Simulation summary

PtSi2Ti (Pmn21, #31) by PET-MAD-S 1.6 (machine-learned potential) => volume 14 Å³/atom
FeCoB (Fmmm) by DFT (PBEsol) => volume 9 Å³/atom
SnO2 (P6222) by rigid-ion Morse (force field) => volume 24 Å³/atom; vs lab value: SnO2 (P42/mnm): volume = 11.97 Å³/atom (diffraction)
3R-CuInO2 by DFT (PBEsol) => volume 14 Å³/atom; vs lab value: volume = 13.60 Å³/atom (diffraction)
NNb (I41md, #109) by MACE-MPA-0+D3(BJ) (machine-learned potential) => volume 11 Å³/atom; vs lab value: NNb (Fm-3m): volume = 10.47 Å³/atom (diffraction)
face-centered cubic Ir by PET-OMat-S (machine-learned potential) => volume 15 Å³/atom; vs lab value: volume = 14.15 Å³/atom (diffraction)
ordered Sc0.5In0.5N (P4/mmm, #123) by MACE-MPA-0+D3(BJ) (machine-learned potential) => volume 12 Å³/atom
Ge2SSe (P21/m) by DFT-LDA => volume 20 Å³/atom
orthorhombic Ge2Mo by SevenNet-l3i5 (machine-learned potential) => volume 16 Å³/atom; vs lab value: volume = 15.65 Å³/atom (diffraction)
N5Sc4Y (I4/mmm, #139) by DFT (PBEsol) => volume 12 Å³/atom
HfZrC2 (R-3m) by PET-OMAD-S (machine-learned potential) => volume 12 Å³/atom
Mn2NiZn (P4/mmm) by DFT (PBEsol) => volume 12 Å³/atom
3R-MoSSe by PBE+D3(BJ) => volume 18 Å³/atom
HgSeTeZn (P3m1, #156) by PET-OMAD-S (machine-learned potential) => volume 28 Å³/atom
Sn2ZrTiO6 (P4mm) by DFT (PBE) => volume 14 Å³/atom
MnP-type PtSi by r2SCAN meta-GGA => volume 15 Å³/atom; vs lab value: volume = 14.79 Å³/atom (diffraction)
MnP-type GePt by DFT (PBEsol) => volume 16 Å³/atom; vs lab value: volume = 16.14 Å³/atom (diffraction)
Ga2InN6Sc3 (P3m1, #156) by DFT (PBEsol) => volume 13 Å³/atom
AlGa2InO6 (R3, #146) by DFT (PBE) => volume 10 Å³/atom
BiNa2O4Sb (C2, #5) by DFT (PBE) => volume 16 Å³/atom
AsGa2In4P5 (Cm, #8) by DFT-LDA => volume 23 Å³/atom
calcite CCaO3 by PBEsol+D3 => volume 12 Å³/atom; vs lab value: volume = 12.26 Å³/atom (diffraction)
Al6As3P2Sb (P31m, #157) by DFT (PBEsol) => volume 23 Å³/atom
CuRu (P4/mmm, #123) by DFT (PBEsol) => volume 13 Å³/atom